Rh2Ga2Sn [P-3m1, No. 164] was studied in DFT (LDA), where its ΔEf equals -0.5 eV atom⁻¹.

Within DFT (PBEsol), scheelite-type PbWO4 [I41/a] is found to have a ΔEf of -1.9 eV atom⁻¹. When PbWO4 (I41/a) is measured, the formation enthalpy is -1121 kJ/mol, or -1.937 eV/atom (298 K, Kubaschewski's thermochemical tables).

Sc4CoPd2Zn [R-3m, No. 166] was studied in MACE-MPA-0 (machine-learned potential), where its ΔEf equals -0.6 eV atom⁻¹.

Within MACE-MPA-0 (machine-learned potential), P2O2Se [I4/mmm, No. 139] is found to have a ΔEf of -0.2 eV atom⁻¹.

Within hybrid DFT (HSE06), Na3NbS2Se2 [Cmm2] is found to have a ΔEf of -1.1 eV atom⁻¹.

CaPtPdGe2 [I-4m2, No. 119] was studied in SCAN+rVV10 (remark: doubtful: it includes the strain energy of another functional's geometry), where its ΔEf equals -0.9 eV atom⁻¹.

Re3TiS4Te4 [R3m, No. 160] was studied in DFT (PBEsol), where its ΔEf equals -0.6 eV atom⁻¹.

PdCoNi2Ge2 [P-6m2] was studied in DFT (r2SCAN), where its ΔEf equals -0.1 eV atom⁻¹.

Ag2HgGeTe2S2 [C2] was studied in PET-OMAD-S+D3(BJ) (machine-learned potential), where its ΔEf equals -0.1 eV atom⁻¹.

LaPt5As [P4/mmm] was studied in WC (remark: doubtful: it includes the strain energy of another functional's geometry), where its ΔEf equals -0.6 eV atom⁻¹.

PdAuCu3 [C2/c, No. 15] was studied in OFR2 (remark: doubtful: it includes the strain energy of another functional's geometry), where its ΔEf equals -0.1 eV atom⁻¹.

Within PET-OMAD-S (machine-learned potential), Cs2AgSnBr5Cl [I4mm, No. 107] is found to have a ΔEf of -1.3 eV atom⁻¹.

Al4As3Sb [R3m] was studied in r2SCAN+rVV10 (remark: doubtful: it includes the strain energy of another functional's geometry), where its ΔEf equals -0.5 eV atom⁻¹.

Within rVV10, Sn4Ta4TeSe3 [I4mm] is found to have a ΔEf of 0.0 eV atom⁻¹.

RbBrCl2 [R-3m] was studied in DFT (PBEsol), where its ΔEf equals -1.2 eV atom⁻¹. When RbBrCl2 (phase not stated) is measured, the formation enthalpy is -116.2 kcal/mol (298 K).

Within DFT (r2SCAN), InB3PBi3 [Pmm2, No. 25] is found to have a ΔEf of 0.5 eV atom⁻¹.